Calculated properties

We ran PW91 on the Pd(001) surface (film thickness 15.5 Å) (remark: doubtful: it includes the strain energy of another functional's geometry) and found that its surface energy is 1.49 J/m2. In the lab, Pd (fcc, Fm-3m) shows a mean surface energy of 2.1 J/m².
When a neutral nickel-site vacancy (V_Ni) (site 2 of 2) in K1 Ni1 P1 S4 in P4₂/mnm (supercell size: 28 atoms) is calculated with PBEsol (remark: doubtful: the moment doesn't fit the electron count, so bands are partly filled on this k-mesh), the net spin magnetization integrated over the cell is 0.663 Bohr magnetons and the largest atomic spin magnetic moment is 0.244 Bohr magnetons.
We ran WC on the Al1 Ga1 O3(0001) surface in R3̄ (film thickness 17.9 Å) and found that its VBM depth below vacuum is 6.67 eV.
We ran TPSS on Bi substituting for Pb (site 3 of 3) in Pb3ZrTi2O9 in P4mm (1 in 6) (remark: doubtful) and found that its net spin magnetization integrated over the cell is 0.156 Bohr magnetons and its largest atomic spin magnetic moment is 0.105 Bohr magnetons.
When a sheet of α-SnO in P4/nmm (4 layers) is calculated with PBE+D3(BJ), the CBM depth below vacuum is 3.96 eV. In the lab, SnO (P4/nmm) shows an electron affinity of 3.8 eV (printed film about 4 nm thick, UPS).
When the Ge1 N2 Zn1(112̄0) surface in R3m (film thickness 6.4 Å) is calculated with r²SCAN, the computed bandgap is 0.98 eV. Experimentally, bulk Ge1 N2 Zn1 (Pna21) has a band gap of 3.2 eV (powder, diffuse reflectance at room temperature).
When MgZnF4 in Cmmm is calculated with SevenNet-l3i5 (machine-learned potential), the bulk modulus B0 is 94 GPa.
We ran PET-OMAD-S (machine-learned potential) on Pb3Cd2S3Te2 in R3m and found that its volume is 26.0 Å³/atom.